Simulation summary

ZnTaScAs [Pmmn, No. 59] | DFT-LDA | density of states within about 0.2 eV of the Fermi level 0.472 states/eV per atom
VNbO2F3 [P-1] | PBE+U | energy of formation -3.1 eV/atom
ordered W0.75Mo0.25S2 [P-6m2, No. 187], -0.75% biaxial strain in the (0001) plane | HSE06@PBE | theoretical smallest direct gap 2.177 eV; vs measured: W0.75Mo0.25S2 (alloy, P63/mmc): optical gap = 1.9 eV (1 layer, reflectance contrast at room temperature)
W2Nb2Se7Te [Cm, No. 8], +1.5% biaxial strain in the (100) plane | DFT-LDA | energy relative to the unstrained cell 5.806 meV/atom | mean in-plane stress, positive in tension 2.967 GPa
In2PSb [R3m] | r²SCAN | energy of formation -0.2 eV/atom
ordered Nb0.5Ta0.5Al3 [Cmmm, No. 65] | r²SCAN | volume 16 Å³/atom
Mn3Sr4P5 [Amm2, No. 38] | GGA-PBE | largest spin moment on one atom 3.370 μB
Nb3HfCN3 [Amm2, No. 38] | GGA-PBE | theoretical band gap 0.0 eV
SnCdO2 [P21/m] | PBE+D3(BJ) | mean distance from the Cd site to its 4 nearest neighbours 2.315 Å
Ga8Te3Se3S2 [Cm, No. 8], +4.5% uniaxial strain along [010] | HSE06@PBE | theoretical smallest direct gap 0.869 eV
Hf2SiGeO8 [Imm2, No. 44] | DFT-LDA | theoretical band gap 2.4 eV
SnAg2Au [Fm-3m, No. 225], on the lattice of LiAg2Sn | GGA-PBEsol | density of states within about 0.2 eV of the Fermi level 0.256 states/eV per atom | mean Fermi velocity 11.38 10⁵ m/s | elastic constant C11 127.3 GPa | elastic constant C12 145.7 GPa | elastic constant C44 55.56 GPa
FeSO4 [Cmcm] | GGA-PBEsol (remark: doubtful) | density of states within about 0.4 eV of the Fermi level 0.388 states/eV per atom | spin polarisation near the Fermi level -100 %
ordered Cd0.5Zn0.5Te [P-4m2, No. 115], -0.5% uniaxial strain along [100] | HSE06@PBE | theoretical smallest direct gap 1.677 eV
Cs2TeBrF6 [Fm-3m, No. 225] | WC | theoretical band gap 0.0 eV
rhombohedral Sb, +3.6% biaxial strain in the (0001) plane | GGA-PBE | volume 33 Å³/atom; vs measured: unstrained Sb (R-3m): volume = 30.21 Å³/atom (299 K, diffraction)
Bi2Al2Li3 [C2/m, No. 12], -0.8% biaxial strain in the (100) plane | GGA-PBEsol | lattice constant a 16.76 Å | lattice constant b 4.488 Å | lattice constant c 4.331 Å | density 5.155 g/cm³ | mean distance to the nearest neighbour 2.805 Å | shortest distance from Bi to its first shell of neighbours 2.771 Å
MoWNb2S8 [Pmm2, No. 25] | revTPSS (remark: doubtful) | density of states within about 0.4 eV of the Fermi level 0.434 states/eV per atom
MnNi [R-3m, No. 166], +1.5% biaxial strain in the (0001) plane | DFT-LDA | strain normal to the (0001) plane -0.787 %
Ag4NaBr5 [C2/m, No. 12], +1.6% biaxial strain in the (001) plane | GGA-PBE | lattice constant a 13.95 Å | lattice constant b 4.244 Å | lattice constant c 10.04 Å | density 5.520 g/cm³ | mean distance to the nearest neighbour 2.883 Å | shortest distance from Ag to its first shell of neighbours 2.857 Å
γ-MoC [P-6m2] | GGA-PBE (remark: without LO-TO splitting) | top optical phonon 592 cm-1
SrCaVO4 [I4mm], +2.25% shear strain between [001] and [110] | GGA-PBE | density of states within about 0.2 eV of the Fermi level 0.318 states/eV per atom | spin polarisation near the Fermi level 82.95 % | largest spin moment on one atom 0.621 μB | energy relative to the unstrained cell 1.382 meV/atom | shear stress 1.548 GPa
CsRbClI [R3m], on the lattice of CsKClI | HSE06@PBE | theoretical smallest direct gap 4.846 eV
ScYB4N6 [Cm, No. 8] | mBJ | hole mass (harmonic mean over directions) 1.046 m_e
TaWS3Se, sheet | rev-vdW-DF2 | density of states within about 0.2 eV of the Fermi level 0.489 states/eV per atom
AlSc2N3 [C2/m, No. 12] | GGA-PBEsol | energy of formation -1.7 eV/atom
CdZn2Se3 [Cmc2_1, No. 36] | rSCAN | theoretical smallest direct gap 1.532 eV
MoAl12 [Im-3] | MACE-MPA-0 (machine-learned potential) | energy of formation -0.1 eV/atom
MnCs2S2 [Ibam, No. 72], +1.5% uniaxial strain along [001], other dimensions held | GGA-PBEsol | mean distance to the nearest neighbour 2.864 Å | shortest distance from Cs to its first shell of neighbours 3.529 Å | longest distance from Cs to its first shell of neighbours 4.024 Å
HfPtSe4 [P2/m], +2% biaxial strain in the (100) plane | PBE+D3(BJ) | volume 23 Å³/atom
LaPd3B [Pm-3m], at 4 GPa | GGA-PBEsol | volume 16 Å³/atom; vs measured: LaPd3B (Pm-3m) at ambient pressure: volume = 15.13 Å³/atom (diffraction)
SnGa2Ti2Ge [P4mm, No. 99], +0.5% uniaxial strain along [110] | GGA-PBEsol | density of states within about 0.2 eV of the Fermi level 0.659 states/eV per atom | energy relative to the unstrained cell 0.250 meV/atom | uniaxial stress, positive in tension 0.769 GPa